First-principles data

We ran DFT-PBEsol on Ti$_2$MnRh$_2$PdGa$_2$ [P-4m2] and found that its volume per atom is 13.6 Å³/atom.

We ran DFT (r2SCAN) on LiRuPb2O6 [R3] and found that its heat of formation is -1.32 eV/atom.

We ran MACE-MPA-0 (machine-learned potential) on Mg3Pd4In2 [P-3m1] and found that its elastic stiffness coefficient c$_{44}$ is 26.89 GPa, its ν$_{VRH}$ is 0.358, its longitudinal sound speed in the polycrystalline material is 3.999 km s⁻¹, its polycrystalline shear wave velocity is 1.878 km s⁻¹ and its Θ$_D$ (elastic) is 242.5 K.

We ran MACE-MPA-0 (machine-learned potential) on Mn2B [Fddd] (+3% biaxial strain in the (100) plane) and found that its strain energy E$_s$ is 21.27 meV per atom and its average in-plane normal stress (+ tensile, − compressive) is 12.22 GPa.

We ran SevenNet-l3i5 (machine-learned potential) on GdAgO$_2$ [R-3m] and found that its Voigt–Reuss–Hill shear modulus is 26.53 GPa, its Young's modulus (Voigt–Reuss–Hill average) is 73.29 GPa, its elastic stiffness coefficient c$_{11}$ is 148.8 GPa, its elastic stiffness coefficient c$_{12}$ is 60.13 GPa, its elastic stiffness coefficient c$_{13}$ is 74.34 GPa and its elastic stiffness coefficient c$_{33}$ is 235.9 GPa.

When Ti$_4$Mo$_3$ [Cm] (at 15 GPa) is calculated with r2SCAN+D3(BJ), the calculated E$_g$ is 0.00 eV.

When A15 V$_3$Au is calculated with BEEF-vdW, the volume per atom is 14.5 Å³/atom. Experimentally, V3Au (Pm-3m) has a volume of 15.57 Å³/atom (diffraction).

We ran rVV10 on Ta$_2$MoGe$_2$Si$_4$ [C2] (at 6 GPa) and found that its density of states within about 0.2 eV of the Fermi energy is 0.324 states/eV per atom.

When Mg$_3$MoO$_6$ [C2/m] is calculated with RPA@r2SCAN, the heat of formation is -2.52 eV/atom.

We ran SevenNet-0 (machine-learned potential) on ordered LiSn$_{0.5}$Ge$_{0.5}$Se$_2$ [Cm] (remark: doubtful: it relaxed to a cell whose proportions differ from the given one's by over 8%) and found that its incompressibility is 16 GPa.

When WCo2Ni [I4/mmm] (at 5 GPa) is calculated with DFT-PBEsol, the density of states within about 0.4 eV of the Fermi energy is 1.085 states/eV per atom and the largest local spin magnetic moment μ$_{spin}$ is 0.303 μ_B.

When SbGaF6 [R-3] is calculated with B1WC, the calculated smallest direct gap is 5.403 eV.

We ran PET-OMAD-S (machine-learned potential) on NbMo [Cmmm] and found that its ΔE (vs. Imm2 phase) is 20.54 meV per atom.

We ran PBEsol+DMFT on V2P [I4/mcm] and found that its largest long-lived d-shell local moment in the paramagnetic state is 0.209 μ_B, its largest instantaneous d-shell magnetic moment is 1.870 μ_B and its mass enhancement factor is 1.272.

We ran DFT (LDA) on Ga$_2$Al$_2$N$_3$P [R3m] (+1% biaxial strain in the (0001) plane, other dimensions held) and found that its calculated E$_g$ is 0.00 eV.

When Ba$_2$CaMnO$_6$ [Fm-3m] is calculated with CHGNet 0.3.0 (machine-learned potential) (remark: without LO-TO splitting), the ω$_{max}$(Γ) is 558 cm⁻¹.